DFT results

When TaTiMo2 in Cmm2 is calculated with DFT (PBEsol), the isotropic Poisson ratio (VRH) is 0.343, the longitudinal wave velocity of the polycrystalline aggregate is 5.291 km/s, the S-wave velocity of the polycrystalline material is 2.588 km/s and the Debye characteristic temperature from elastic data is 343.3 K.
When rock-salt magnesium selenide is calculated with DFT (PBEsol), the isotropic Poisson ratio (VRH) is 0.222, the longitudinal wave velocity of the polycrystalline aggregate is 5.414 km/s, the S-wave velocity of the polycrystalline material is 3.236 km/s and the Debye characteristic temperature from elastic data is 391.2 K.
When antiperovskite Sr$_{3}$SnO is calculated with PET-OMAD-S (machine-learned potential), the isotropic Poisson ratio (VRH) is 0.200, the longitudinal wave velocity of the polycrystalline aggregate is 4.375 km/s, the S-wave velocity of the polycrystalline material is 2.678 km/s and the Debye characteristic temperature from elastic data is 295.7 K.
We ran DFT (PBEsol) on rock-salt calcium monotelluride and found that its isotropic Poisson ratio (VRH) is 0.241, its longitudinal wave velocity of the polycrystalline aggregate is 4.084 km/s, its S-wave velocity of the polycrystalline material is 2.385 km/s and its Debye characteristic temperature from elastic data is 250.0 K.
We ran DFT-LDA on antifluorite dirubidium selenide in Fm$\bar{3}$m and found that its isotropic Poisson ratio (VRH) is 0.327, its longitudinal wave velocity of the polycrystalline aggregate is 2.822 km/s, its S-wave velocity of the polycrystalline material is 1.432 km/s and its Debye characteristic temperature from elastic data is 140.4 K.
When zinc-blende GaAs in F-43m (at 6 GPa) is calculated with DFT (PBEsol), the isotropic Poisson ratio (VRH) is 0.298, the longitudinal wave velocity of the polycrystalline aggregate is 5.252 km/s, the S-wave velocity of the polycrystalline material is 2.817 km/s and the Debye characteristic temperature from elastic data is 339.0 K. Measurements on GaAs (F-43m) at ambient pressure find a Poisson's ratio of 0.24, a longitudinal speed of sound of 5150 m/s, or 5.15 km/s, a transverse speed of sound of 3.35 km/s (300 K) and a Debye temperature of 358 K (single crystal, 200 K, calorimetric).
When W2RuPt in Pmm2 is calculated with r2SCAN meta-GGA, the isotropic Poisson ratio (VRH) is 0.288, the longitudinal wave velocity of the polycrystalline aggregate is 5.381 km/s, the S-wave velocity of the polycrystalline material is 2.935 km/s and the Debye characteristic temperature from elastic data is 395.6 K.
When rock-salt barium monotelluride (uniaxially strained by -0.75% along [110]) is calculated with DFT (PBEsol), the isotropic Poisson ratio (VRH) is 0.268, the longitudinal wave velocity of the polycrystalline aggregate is 3.279 km/s, the S-wave velocity of the polycrystalline material is 1.847 km/s and the Debye characteristic temperature from elastic data is 176.2 K.
When BeTe in F-43m (-1% uniaxial strain along [111]) is calculated with DFT (PBEsol), the isotropic Poisson ratio (VRH) is 0.228, the longitudinal wave velocity of the polycrystalline aggregate is 4.777 km/s, the S-wave velocity of the polycrystalline material is 2.836 km/s and the Debye characteristic temperature from elastic data is 334.2 K.
When AuCu3-type ScIn$_{3}$ in Pm$\bar{3}$m is calculated with PET-OMAD-S (machine-learned potential), the isotropic Poisson ratio (VRH) is 0.315, the longitudinal wave velocity of the polycrystalline aggregate is 3.657 km/s, the S-wave velocity of the polycrystalline material is 1.899 km/s and the Debye characteristic temperature from elastic data is 225.9 K.
We ran DFT (PBEsol) on aurostibite (gold diantimonide) (P = 2 GPa) and found that its isotropic Poisson ratio (VRH) is 0.359, its longitudinal wave velocity of the polycrystalline aggregate is 3.702 km/s, its S-wave velocity of the polycrystalline material is 1.736 km/s and its Debye characteristic temperature from elastic data is 201.2 K. In the lab, AuSb2 (Pa-3) at ambient pressure shows a Debye temperature of 152 K (from 197Au recoil-free fraction, Mössbauer recoil-free fraction).
We ran DFT (PBEsol) on antifluorite Li2S in Fm-3m (at 5 GPa) and found that its isotropic Poisson ratio (VRH) is 0.238, its longitudinal wave velocity of the polycrystalline aggregate is 7.757 km/s, its S-wave velocity of the polycrystalline material is 4.550 km/s and its Debye characteristic temperature from elastic data is 628.2 K.
We ran DFT (PBEsol) on half-Heusler ScPdSb and found that its isotropic Poisson ratio (VRH) is 0.301, its longitudinal wave velocity of the polycrystalline aggregate is 4.971 km/s, its S-wave velocity of the polycrystalline material is 2.653 km/s and its Debye characteristic temperature from elastic data is 320.9 K.
We ran DFT (PBE) on cubic potassium hydride in Fm$\bar{3}$m and found that its isotropic Poisson ratio (VRH) is 0.199, its longitudinal wave velocity of the polycrystalline aggregate is 4.450 km/s, its S-wave velocity of the polycrystalline material is 2.729 km/s and its Debye characteristic temperature from elastic data is 316.6 K.
When wurtzite aluminium nitride (+1% (10$\bar{1}$0) biaxial strain) is calculated with DFT (PBEsol), the isotropic Poisson ratio (VRH) is 0.242, the longitudinal wave velocity of the polycrystalline aggregate is 10.46 km/s, the S-wave velocity of the polycrystalline material is 6.099 km/s and the Debye characteristic temperature from elastic data is 916.2 K. In experiments on unstrained AlN (P63mc), the Poisson's ratio is 0.237 (isotropic average of measured elastic constants), the longitudinal speed of sound is 10500 m/s (ceramic) and the transverse speed of sound is 6.27 km/s (ceramic, density 3.23 g/cm3). In experiments on unstrained AlN (wurtzite, P63mc), the Debye temperature is 1150 K.
We ran PET-OMAD-S (machine-learned potential) on Cu3Au-type PdCu$_{3}$ and found that its isotropic Poisson ratio (VRH) is 0.348, its longitudinal wave velocity of the polycrystalline aggregate is 4.866 km/s, its S-wave velocity of the polycrystalline material is 2.348 km/s and its Debye characteristic temperature from elastic data is 341.2 K. Measurements on PdCu3 (Fm-3m) find a Debye temperature of 323 K (calorimetric, disordered).
We ran DFT (PBEsol) on cubic KTaSe$_{3}$ in Pm$\bar{3}$m and found that its isotropic Poisson ratio (VRH) is 0.295, its longitudinal wave velocity of the polycrystalline aggregate is 4.494 km/s, its S-wave velocity of the polycrystalline material is 2.422 km/s and its Debye characteristic temperature from elastic data is 272.6 K.
When A15 V3Ir in Pm-3n is calculated with DFT (PBEsol), the isotropic Poisson ratio (VRH) is 0.284, the longitudinal wave velocity of the polycrystalline aggregate is 6.329 km/s, the S-wave velocity of the polycrystalline material is 3.477 km/s and the Debye characteristic temperature from elastic data is 488.1 K. As measured, V3Ir (Pm-3n) has a Debye temperature of 460 K (A15).
When diamond-cubic germanium is calculated with DFT (PBEsol), the isotropic Poisson ratio (VRH) is 0.213, the longitudinal wave velocity of the polycrystalline aggregate is 4.989 km/s, the S-wave velocity of the polycrystalline material is 3.011 km/s and the Debye characteristic temperature from elastic data is 349.5 K. Experiment gives Ge (Fd-3m) a Poisson's ratio of 0.27 (diamond, 300 K), a longitudinal speed of sound of 5.41 km/s, a transverse speed of sound of 3.207 km/s (cubic, 0 K) and a Debye temperature of 360 K (approximate value).
We ran DFT (PBEsol) on cubic Be$_{5}$Pd in F$\bar{4}$3m and found that its isotropic Poisson ratio (VRH) is 0.151, its longitudinal wave velocity of the polycrystalline aggregate is 8.452 km/s, its S-wave velocity of the polycrystalline material is 5.420 km/s and its Debye characteristic temperature from elastic data is 858.9 K.
We ran DFT-LDA on cubic zinc(II) sulfide (P = 10 GPa) and found that its isotropic Poisson ratio (VRH) is 0.379, its longitudinal wave velocity of the polycrystalline aggregate is 6.051 km/s, its S-wave velocity of the polycrystalline material is 2.668 km/s and its Debye characteristic temperature from elastic data is 349.5 K. Experimentally, ZnS (F-43m) at ambient pressure has a transverse speed of sound of 2.78 km/s (from the shear modulus and density). Experimentally, ZnS (sphalerite, F-43m) at ambient pressure has a Poisson's ratio of 0.31 and a longitudinal speed of sound of 5.31 km/s (mean value for mineral). Experimentally, ZnS (zincblende, F-43m) at ambient pressure has a Debye temperature of 315 K.
When β-caesium chloride is calculated with DFT (PBEsol), the isotropic Poisson ratio (VRH) is 0.304, the longitudinal wave velocity of the polycrystalline aggregate is 2.658 km/s, the S-wave velocity of the polycrystalline material is 1.411 km/s and the Debye characteristic temperature from elastic data is 136.1 K. In experiments on CsCl (CsCl structure, Pm-3m), the Debye temperature is 174 K (0 K, calorimetric, low-temperature limit, low-temperature specific heat). In experiments on CsCl (CsCl type, Pm-3m), the longitudinal speed of sound is 2.809 km/s (298 K, Hill average from single-crystal constants, ultrasonic pulse) and the transverse speed of sound is 1.576 km/s (293 K, Hill average from single-crystal constants, ultrasonic pulse). In experiments on CsCl (cubic, Pm-3m), the Poisson's ratio is 0.27 (293 K, polycrystal average from single-crystal data).
When cubic PtCu$_{2}$ in Fd$\bar{3}$m is calculated with DFT (PBEsol), the isotropic Poisson ratio (VRH) is 0.351, the longitudinal wave velocity of the polycrystalline aggregate is 4.580 km/s, the S-wave velocity of the polycrystalline material is 2.197 km/s and the Debye characteristic temperature from elastic data is 317.3 K.
When antifluorite dipotassium selenide in Fm$\bar{3}$m is calculated with DFT (PBEsol), the isotropic Poisson ratio (VRH) is 0.285, the longitudinal wave velocity of the polycrystalline aggregate is 3.519 km/s, the S-wave velocity of the polycrystalline material is 1.929 km/s and the Debye characteristic temperature from elastic data is 192.4 K.